Computed values

At the DFT (r2SCAN) level, Hf3 Se1 (Cmcm) shows a lattice constant a of 3.564 Å, a lattice constant b of 10.23 Å, a lattice constant c of 8.770 Å, a density of 12.76 g/cm³, a mean distance to the nearest neighbour of 2.752 Å and a shortest distance between two atoms of 2.726 Å.
At the DFT (r2SCAN) level, VGa3 (I4/mmm) shows a lattice constant a of 3.698 Å and a lattice constant c of 8.412 Å.
At the DFT (r2SCAN) level, Al5 Rh1 Zr1 (P4/mmm) shows a lattice constant a of 4.178 Å and a lattice constant c of 6.752 Å.
At the DFT (PBEsol) level, Sb_Ge in Ge1 Mn2 (P63/mmc) (1 of 12 replaced) shows a lattice constant a of 4.130 Å, a lattice constant c of 5.003 Å, a mean distance from the doped site to its 11 nearest neighbours of 2.642 Å and a change in volume per atom of 1.524 %.
At the DFT (PBEsol) level, Au1 Ni2 Sn1 (I4/mmm) shows a lattice constant a of 5.803 Å and a lattice constant c of 6.769 Å.
According to DFT (r2SCAN), Si_B in As4 B1 Ga3 (P1) (1 of 4 replaced) has a lattice constant a of 3.936 Å, a lattice constant b of 6.699 Å, a lattice constant c of 6.708 Å, a mean distance from the doped site to its 4 nearest neighbours of 2.437 Å and a change in volume per atom of 2.650 %.
At the DFT (r2SCAN) level, In_Sc (8-fold site) in S1 Sb3 Sc5 (P63/mcm) (In doping level: 3.33%) shows a lattice constant a of 8.487 Å, a lattice constant c of 6.185 Å, a mean distance from the doped site to its 8 nearest neighbours of 3.098 Å and a change in volume per atom of 0.688 %.
According to DFT (r2SCAN), Cd_Ru in O3 Ru1 Sr1 (I4/mcm) (1 of 8 replaced) has a lattice constant a of 5.544 Å, a lattice constant c of 8.087 Å, a mean distance from the doped site to its 6 nearest neighbours of 2.165 Å and a change in volume per atom of 2.463 %.
At the DFT (r2SCAN) level, Ge6 Si1 Sn1 (Cm) shows a lattice constant a of 7.055 Å, a lattice constant b of 4.069 Å and a lattice constant c of 26.75 Å.
According to DFT (r2SCAN), Ga4P3As (I-42m) has a lattice constant a of 5.507 Å and a lattice constant c of 10.99 Å.
At the DFT (r2SCAN) level, Au1 Pt6 W1 (P4/mmm) shows a lattice constant a of 3.975 Å and a lattice constant c of 7.865 Å.
According to DFT (r2SCAN), Bi_Ca in Ca1 O4 W1 (I41/a) (1 of 8 replaced) has a lattice constant a of 5.254 Å, a lattice constant c of 11.36 Å, a mean distance from the doped site to its 8 nearest neighbours of 2.451 Å and a change in volume per atom of 0.582 %.
According to DFT (r2SCAN), Pb substituting for Ga (12-fold site) in La3Ga3Al8 (Immm) (1 in 9) has a lattice constant a of 4.495 Å, a lattice constant b of 10.23 Å, a lattice constant c of 12.99 Å, a mean distance from the doped site to its 12 nearest neighbours of 3.222 Å and a change in volume per atom of 1.544 %.
At the DFT (PBEsol) level, a (110)-oriented slab of Al5 Cu4 Rh1 (~9 Å slab cut parallel to the {310} planes of the cubic parent structure) shows a lattice constant a of 2.994 Å, a lattice constant b of 9.291 Å, a mean distance to the nearest neighbour of 2.501 Å and a height between the outermost atoms of 8.239 Å.
According to DFT (r2SCAN), Ga4PAsSb2 (Pmm2) has a lattice constant a of 4.134 Å, a lattice constant b of 8.271 Å and a lattice constant c of 5.845 Å.
As measured, P12 Ru4 Tb1 (Im-3) has a = 8.034 Å (filled skutterudite). According to DFT (PBEsol), P12 Ru4 Tb1 (Im-3) has a lattice constant a of 8.000 Å.
According to DFT (r2SCAN), S_C in Al1 C1 Hf3 (Cmcm) (1 of 6 replaced) has a lattice constant a of 3.379 Å, a lattice constant b of 11.47 Å, a lattice constant c of 9.052 Å, a mean distance from the doped site to its 6 nearest neighbours of 2.438 Å and a change in volume per atom of 1.869 %.
According to DFT (r2SCAN), Cd2 Hg1 O3 (R-3m) has a lattice constant a of 3.420 Å and a lattice constant c of 26.83 Å.
At the DFT (r2SCAN) level, Si_P (next to 1 Al and 3 Ga) in Al1 B1 Ga2 P4 (P3m1) (1 of 16 replaced) shows a lattice constant a of 3.684 Å, a lattice constant c of 12.43 Å, a mean distance from the doped site to its 4 nearest neighbours of 2.352 Å and a change in volume per atom of 0.303 %.
According to DFT (PBEsol), Al5 As1 In1 N5 (P3m1) has a lattice constant a of 3.271 Å and a lattice constant c of 16.57 Å.
According to DFT (PBEsol), La_Pu in Bi1 Pu1 (Fm-3m) (1 of 16 replaced) has a lattice constant a of 6.322 Å, a mean distance from the doped site to its 6 nearest neighbours of 3.216 Å and a change in volume per atom of 0.862 %.
According to DFT (PBEsol), Mn1 Pd1 Te1 (R3m) has a lattice constant a of 4.389 Å and a lattice constant c of 10.81 Å.
At the DFT (r2SCAN) level, Pb_Nb (site 2 of 2) in N6 Nb3 Ta2 V1 (P-6m2) (1 of 12 replaced) shows a lattice constant a of 2.954 Å, a lattice constant c of 16.68 Å, a mean distance from the doped site to its 6 nearest neighbours of 2.419 Å and a change in volume per atom of 1.824 %.
Experiment gives HfTe2 (P-3m1) a = 3.949, c = 6.651 Å (octahedral, metal-rich sample). According to r2SCAN+D3(BJ), CdI2-type HfTe2 has a lattice constant a of 3.967 Å and a lattice constant c of 6.757 Å.
At the DFT (r2SCAN) level, Cu substituting for Ag in Ag2CdGeSe2Te2 (C2) (1 in 8) shows a lattice constant a of 13.60 Å, a lattice constant b of 6.131 Å, a lattice constant c of 6.106 Å, a mean distance from the doped site to its 4 nearest neighbours of 2.506 Å and a change in volume per atom of -1.587 %.
At the DFT (PBEsol) level, Ba2MnWO6 (I4/mmm) (remark: not the ground state) shows a lattice constant a of 5.758 Å and a lattice constant c of 8.144 Å.
According to DFT (r2SCAN), vanadium at the manganese position in Co1 Mn2 Ni9 (P4/mmm) (1 of 8 replaced) (remark: doubtful) has a lattice constant a of 3.521 Å, a lattice constant c of 10.63 Å, a mean distance from the doped site to its 12 nearest neighbours of 2.484 Å and a change in volume per atom of -0.050 %.
At the DFT (r2SCAN) level, Sn substituting for Pt in L12 Mn3Pt (Pm-3m) (12.5% Sn) shows a lattice constant a of 3.948 Å, a mean distance from the doped site to its 12 nearest neighbours of 2.871 Å and a change in volume per atom of 1.086 %.
At the DFT (r2SCAN) level, Al8 Nb1 (R3m) (distant dopant pair) shows a lattice constant a of 8.418 Å, a lattice constant c of 14.12 Å and a shortest distance between the two Nb atoms of 4.644 Å.
Experimentally, Ag2CO3 (P21/m) has a = 4.852, b = 9.553, c = 3.255 Å (diffraction structure refinement, on the paper's own axes). At the DFT (r2SCAN) level, monoclinic Ag2CO3 shows a lattice constant a of 3.180 Å, a lattice constant b of 9.643 Å, a lattice constant c of 4.903 Å and a β of the conventional cell of 93.59 °.
At the DFT (r2SCAN) level, Co4 Ga3 Mn1 (Pmmm) (remark: doubtful) shows a lattice constant a of 2.946 Å, a lattice constant b of 3.998 Å and a lattice constant c of 7.980 Å.
According to DFT (r2SCAN), Be1 Mg1 Se2 (I-42d) has a lattice constant a of 5.641 Å and a lattice constant c of 10.72 Å.